Simulation summary

formula, space group, case, functional, remark, result, observed
Mg₃CdF₈, P2/m, "neutral vacancy on the fluorine sublattice (V_F) (site 3 of 4), 24-atom host supercell", HSE06, doubtful, computed largest energy gap near the Fermi level 3.725 eV; computed energy gap between occupied and unoccupied states 0.918 eV; net spin magnetisation per cell 0.998 Bohr magnetons; maximum local spin moment 0.159 Bohr magnetons, -
GaAl₅As₆, Pmm2, "tin atom occupying an arsenic lattice site (Sn_As) (site 2 of 4), sublattice concentration 1/12", PBE, -, computed largest energy gap near the Fermi level 0.533 eV; computed energy gap between occupied and unoccupied states 0.000 eV, -
CuPt-ordered Ga₂PAs, -, "neutral antisite arsenic on the gallium sublattice (As_Ga) (next to 3 As and 1 P), 28-atom host supercell", PBE0@PBE, doubtful, computed largest energy gap near the Fermi level 1.096 eV, "undoped GaP0.5As0.5 (alloy, F-43m): band gap = 2.05 eV"
CsRbO₂, Imm2, -, RPBE, -, computed largest energy gap near the Fermi level 2.130 eV; computed energy gap between occupied and unoccupied states 2.130 eV, -
thortveitite-type Y₂Si₂O₇, -, "neutral vacancy on the silicon sublattice (V_Si), 33-atom host supercell", r²SCAN+D3(BJ), -, computed largest energy gap near the Fermi level 3.406 eV; computed energy gap between occupied and unoccupied states 1.394 eV, -
Ta₂O₅, Pmmn, "molybdenum atom occupying a tantalum lattice site (Mo_Ta), doped with 25% molybdenum", HSEsol, "doubtful: the moment doesn't fit the electron count, so bands are partly filled on this k-mesh", computed largest energy gap near the Fermi level 1.427 eV; computed energy gap between occupied and unoccupied states 0.000 eV; net spin magnetisation per cell 0.877 Bohr magnetons; maximum local spin moment 0.808 Bohr magnetons, undoped Ta2O5 (phase not stated): band gap = 3.9 eV
Sn₄S₇Se, Pm, -, PBE0, -, computed largest energy gap near the Fermi level 2.604 eV; computed energy gap between occupied and unoccupied states 2.604 eV, -
HfTiNi₂Sn₂, Pmn2₁, "arsenic atom occupying a tin lattice site (As_Sn) (next to 4 Hf, 4 Ni and 2 Ti), sublattice concentration 1/8", LDA, -, computed largest energy gap near the Fermi level 0.467 eV; computed energy gap between occupied and unoccupied states 0.000 eV, -
wurtzite BN, -, -, PBE, -, computed largest energy gap near the Fermi level 5.275 eV; computed energy gap between occupied and unoccupied states 5.275 eV, "BN (hexagonal, P63/mmc): band gap = 5.97 eV (bulk)"
PbFCl-type BaFI, -, "sulfur atom occupying an iodine lattice site (S_I), sublattice concentration 1/8", revPBE, -, computed largest energy gap near the Fermi level 3.797 eV; computed energy gap between occupied and unoccupied states 0.576 eV, -
SiSe2, C2/c, "S substituting for Se, 1 in 24", PBEsol+D3, -, computed largest energy gap near the Fermi level 1.464 eV; computed energy gap between occupied and unoccupied states 1.464 eV, undoped SiSe2 (phase not stated): band gap = 2.4 eV
Sn₄S₅Se₃, R3m, -, WC, -, computed largest energy gap near the Fermi level 0.463 eV; computed energy gap between occupied and unoccupied states 0.463 eV, "SnS1.25Se0.75 (alloy, P-3m1): optical gap = 1.71 eV (300 K, piezoreflectance)"